Cs2KMoBrCl5 (I4mm, No. 107); LAK; largest spin moment on one atom 2.562 μB
Ta2Te3 (C2/m, No. 12), +0.5% biaxial strain in the (001) plane; r2SCAN+D3(BJ); volume 26.5 Å³/atom; vs lab value: unstrained Ta2Te3 (C2/m): volume = 25.83 Å³/atom (diffraction)
TiSOCl6 (P-1, No. 2), -2% biaxial strain in the (001) plane; rev-vdW-DF2; mean electron effective mass 2.49 m_e
Zr3Pd5 (P4/mmm, No. 123); DFT-PBEsol; bulk modulus 167 GPa
Ni2Cu (P-3m1, No. 164), +0.75% biaxial strain in the (0001) plane; revTPSS; volume 10.7 Å³/atom
PbHfN2O8 (P-3); DFT-HSE06; density 6.374 g/cm³; mean distance to the nearest neighbour 1.530 Å; lattice constant a 4.636 Å; lattice constant c 7.581 Å; mean distance from the Pb site to its 12 nearest neighbours 2.868 Å
Au2CoSn (Fm-3m, No. 225); MACE-MPA-0 (machine-learned potential) (remark: not the ground state); volume 17.7 Å³/atom
HfMnCoSn (F-43m), on the lattice of TiMnCoSn; DFT-r2SCAN (remark: doubtful: the run may have ended in a false, metastable or unconverged electronic or spin state); density of states within about 0.2 eV of the Fermi level 1.409 states/eV per atom; mean Fermi velocity 1.815 10⁵ m/s; spin polarisation near the Fermi level -67.05 %; elastic constant C11 160.0 GPa; elastic constant C12 300.4 GPa; elastic constant C44 -493.7 GPa
LiCd2GaTe4 (I-4, No. 82); MACE-MPA-0 (machine-learned potential); formation energy -0.57 eV/atom
MgCdSe2 (P3m1, No. 156); DFT-PBEsol; density 4.497 g/cm³; mean distance to the nearest neighbour 2.592 Å; lattice constant a 4.265 Å; lattice constant c 6.906 Å; mean distance from the Cd site to its 4 nearest neighbours 2.631 Å
La18Ir3CoNi2 (P-1, No. 2); DFT-PBEsol; volume 32.6 Å³/atom
SnSi8C (R3m), -1.6% uniaxial strain along [11-20]; DFT-r2SCAN; density of states within about 0.2 eV of the Fermi level 0.107 states/eV per atom; energy relative to the unstrained cell 1.772 meV/atom; uniaxial stress, positive in tension -1.998 GPa